Computed values

We ran DFT (r2SCAN) on Ni2Cu3Al3 (P4mm) (10 GPa) and found that its calculated electronic band gap is 0.00 eV.
When ReNiBi (F-43m) is calculated with RPBE, the single-crystal elastic constant C12 is 88.16 GPa, the single-crystal elastic constant C44 is 15.92 GPa, the maximum site-projected spin moment is 2.485 μB, the Voigt-Reuss-Hill Poisson ratio ν_VRH is 0.405, the polycrystalline longitudinal sound velocity is 3.382 km/s and the vt (polycrystal) is 1.351 km/s.
We ran hybrid DFT (HSE06) on PaOBr3 (C2/m) and found that its calculated electronic band gap is 3.15 eV.
When ZrNbCN (P4/mmm) (+1.2% biaxial strain parallel to (001)) is calculated with PET-OMat-S (machine-learned potential), the lowest ω_opt(Γ) (< 0 if imaginary) is 192.6 1/cm.
We ran DFT (PBE) on LuGaAl2O6 (R3) and found that its Debye temperature from elastic constants is 555.8 K.
When ordered MgMnS0.5Se0.5Te (P4mm) is calculated with rev-vdW-DF2 (remark: not the ground state), the ρ is 4.959 g/cc, the ⟨dNN⟩ is 2.626 Å, the lattice parameter along the a axis is 3.959 Å, the c is 11.21 Å and the average first-shell bond length around the Mn site is 2.741 Å.
We ran HSE06@PBE on ordered Ge0.5Si0.5SSe (C2) (+1% [001] uniaxial strain, lateral dimensions fixed) and found that its calculated smallest direct gap is 2.689 eV.
We ran DFT (PBE) on TaAlN (P4/nmm) and found that its bulk modulus K is 149 GPa.
We ran HSEsol on a nanosheet of MnFeSSe (remark: doubtful) and found that its maximum site-projected spin moment is 3.862 μB.
We ran DFT (r2SCAN) on hexagonal InMnO3 (P63cm) and found that its net spin moment is 0.00 μB/atom.
We ran DFT (PBEsol) on LaScF6 (P-3m1) and found that its calculated electronic band gap is 5.14 eV.
When Hg4GaVO8 (F222) ([001]–[010] shear strain: +3.6%) is calculated with vdW-DF-C09 (remark: doubtful: the differences between the cells may be largely numerical noise or rounding), the directional harmonic mean hole mass ⟨1/mh*⟩⁻¹ is 2.570 m₀.
When cubic BAs (F-43m) (-2.4% biaxial strain in the (001) plane, other dimensions held) is calculated with GFN1-xTB (tight binding), the elastic strain energy is 19.16 meV per atom and the mean in-plane stress (negative in compression) is -10.38 GPa.
We ran DFT (r2SCAN) on InGaSeTe (Fmmm) (+2.25% biaxial strain in the (001) plane, other dimensions held) and found that its ⟨dNN⟩ is 2.731 Å, its distance from gallium to the closest atom in its first coordination shell is 2.445 Å and its longest center-to-vertex distance in the Ga coordination polyhedron is 2.666 Å.
When Hf2Zr5CN6 (Cm) (-1.2% biaxial strain parallel to (001)) is calculated with DFT (PBE), the calculated electronic band gap is 0.00 eV.
We ran MACE-MPA-0 (machine-learned potential) on Sc2AlN3 (P-3m1) (P-3m1 order with 17% unlike pairs) and found that its energy relative to the P-3m1 ordering with 33% unlike pairs is 15.43 meV per atom.
We ran DFT (PBEsol) on TaNb2C3 (P-6m2) (+1.2% biaxial strain in the (0001) plane) and found that its V/N is 13.2 Å³ per atom.
When B7N6P (I-4m2) is calculated with revTPSS, the density of states N(E) averaged over approximately EF ± 0.4 eV is 0.034 states/eV per atom.
We ran DFT (PBEsol) on Zr5SiSn3 (P63/mcm) and found that its density of states N(E) averaged over approximately EF ± 0.4 eV is 0.590 states/eV per atom.
When a nanosheet of ordered CdS0.5Se0.5 (in the Sn2SSe lattice) is calculated with WC, the electron affinity χ is 4.99 eV.
When Cd2ZnF6 (Immm) (6 GPa) is calculated with DFT (PBE) (remark: doubtful), the directional harmonic mean hole mass ⟨1/mh*⟩⁻¹ is 3.168 m₀.
We ran HSE06@PBE on CuPt-ordered Ga0.5Al0.5As and found that its calculated smallest direct gap is 1.377 eV.
When Al2NP (P3m1) is calculated with PET-MAD-S 1.6+D3(BJ) (machine-learned potential) (remark: without LO-TO splitting), the highest optical phonon frequency at Γ is 772 1/cm.
When a nanosheet of ordered ZrSe1.5S0.5 (-3% in-plane biaxial strain) is calculated with MS2, the ionization potential (IP) is 5.71 eV.
We ran PET-MAD-S 1.6 (machine-learned potential) on Sn3GeSi2N8 (Pm) and found that its Hill-averaged shear modulus GH is 55.34 GPa and its modulus of elasticity (Hill average) is 142.2 GPa.
When GeZrO4 (Cmmm) is calculated with PET-MAD-S 1.6 (machine-learned potential), the V/N is 11.1 Å³ per atom. Experiment gives GeZrO4 (I41/a) a volume of 10.41 Å³/atom (diffraction).
When CsGeFI2 (Pm) is calculated with DFT (PBEsol), the directional harmonic mean hole mass ⟨1/mh*⟩⁻¹ is 0.224 m₀.
When ZnNi2O4 (Imma) (uniaxial [100] strain of -1.5%) is calculated with DFT (PBEsol), the longest center-to-vertex distance in the O coordination polyhedron is 2.043 Å and the average transverse strain is 0.578 %.
When LaZn3Si2 (P6/mmm) (initial space group P63/mcm) is calculated with MACE-MPA-0 (machine-learned potential), the enthalpy of formation is -0.21 eV per atom.
When Au2VCS (P-6m2) is calculated with BLYP, the density of states N(E) averaged over approximately EF ± 0.2 eV is 0.823 states/eV per atom.
We ran PET-OMAD-S (machine-learned potential) on HfNb2N3 (P4/mmm) and found that its single-crystal elastic constant C44 is 107.4 GPa, its Voigt-Reuss-Hill Poisson ratio ν_VRH is 0.274, its polycrystalline longitudinal sound velocity is 6.766 km/s, its vt (polycrystal) is 3.773 km/s and its Debye temperature from elastic constants is 565.3 K.
When Ru3Zr2N5 (R-3m) is calculated with DFT (LDA), the V/N is 10.0 Å³ per atom.